diamond cubic Sn, (001) in-plane biaxial strain of -3% / GGA-PBEsol / V/N 34.0 Å^3/atom; vs expt.: unstrained Sn (Fd-3m): volume = 34.19 Å³/atom (diffraction)
delafossite PtCoO2 / GGA-PBEsol / V/N 10.1 Å^3/atom
TaW2Cu (space group F-43m) / r²SCAN / V/N 15.5 Å^3/atom
CsCl-type ScCd / GGA-PBE / V/N 22.1 Å^3/atom
CsCl (space group F-43m, #216) / PBE+D3 / V/N 59.6 Å^3/atom; vs expt.: CsCl (Pm-3m): volume = 34.84 Å³/atom (diffraction)
Zn2SiO4 (space group Fd-3m, #227) / rigid-ion Morse (force field) / V/N 9.4 Å^3/atom; vs expt.: Zn2SiO4 (R-3): volume = 12.52 Å³/atom (diffraction)
antifluorite Mg2Si, (001) in-plane biaxial strain of -1.5% / r²SCAN / V/N 20.6 Å^3/atom; vs expt.: unstrained Mg2Si (Fm-3m): volume = 21.22 Å³/atom (diffraction)
CsCl-type RuAl / GGA-PBEsol / V/N 13.2 Å^3/atom; vs expt.: volume = 13.39 Å³/atom (diffraction)
NaTaN2 (space group R-3m, #166) / MACE-MPA-0 (machine-learned potential) / V/N 12.4 Å^3/atom
WSiC2 (space group P3m1) / r2SCAN+D3(BJ)-ATM / V/N 11.5 Å^3/atom
ScGa2AlN4 (space group Cmmm, #65) / GGA-PBEsol / V/N 9.6 Å^3/atom
L12 Pd3Sn / DFT-LDA / V/N 15.3 Å^3/atom; vs expt.: volume = 15.61 Å³/atom (diffraction)
Tl (space group P6_3/mmc, #194) / r²SCAN / V/N 30.2 Å^3/atom; vs expt.: volume = 28.57 Å³/atom (297 K, diffraction)
cubic LaH3 / DFT-LDA / V/N 10.2 Å^3/atom
antiperovskite Ti3InC (space group Pm-3m) / GGA-PBEsol / V/N 14.8 Å^3/atom
VNbCN (space group P3m1) / GGA-PBE / V/N 9.9 Å^3/atom
SrPd2As2 (space group I4/mmm, #139) / MACE-MPA-0 (machine-learned potential) / V/N 20.3 Å^3/atom
GaAlN2 (space group P3m1) / rSCAN / V/N 11.1 Å^3/atom
HfSiC2 (space group P3m1, #156), (0001) in-plane biaxial strain of +0.8% / revPBE / V/N 13.7 Å^3/atom
K4Li4Te3S (space group I4mm, #107) / PET-OMAD-S (machine-learned potential) / V/N 27.2 Å^3/atom
NbTa2 (space group P-3m1, #164) / r²SCAN / V/N 18.0 Å^3/atom
Pt2Al3 (space group P-3m1, #164) / r²SCAN / V/N 15.9 Å^3/atom
NbAs2 (space group C2/m) / PET-OMAD-S (machine-learned potential) / V/N 17.8 Å^3/atom; vs expt.: volume = 18.01 Å³/atom (295 K, diffraction)
cristobalite-type BPO4, (100) in-plane biaxial strain of +1% / PBEsol+D3 / V/N 10.1 Å^3/atom; vs expt.: unstrained BPO4 (I-4): volume = 10.38 Å³/atom (diffraction)
AlB2-type MgB2 (space group P6/mmm, #191), (11-20) in-plane biaxial strain of -1.6% / GGA-PBE / V/N 9.3 Å^3/atom; vs expt.: unstrained MgB2 (P6/mmm): volume = 9.68 Å³/atom (diffraction)
double perovskite Ba2ZnWO6 / PET-OMat-S (machine-learned potential) / V/N 14.1 Å^3/atom; vs expt.: volume = 13.37 Å³/atom (diffraction)
hcp Lu, (0001) in-plane biaxial strain of +1% / GGA-PBEsol / V/N 27.9 Å^3/atom; vs expt.: unstrained Lu (P63/mmc): volume = 29.69 Å³/atom (diffraction)
NiSi2 (space group Fm-3m), at 15 GPa / r²SCAN / V/N 12.1 Å^3/atom; vs expt.: NiSi2 (Fm-3m) at ambient pressure: volume = 13.17 Å³/atom (diffraction)
zinc-blende ZnO, (001) in-plane biaxial strain of -2% / Tersoff (force field) / V/N 11.6 Å^3/atom; vs expt.: unstrained ZnO (P63mc): volume = 11.90 Å³/atom (293 K, diffraction)
Ga2AsN (space group P-4m2) / GGA-PBE / V/N 17.3 Å^3/atom
cubic BN / GGA-PBE / V/N 6.0 Å^3/atom; vs expt.: volume = 5.91 Å³/atom (diffraction)
GaSb, 2 GPa / DFT-LDA / V/N 27.2 Å^3/atom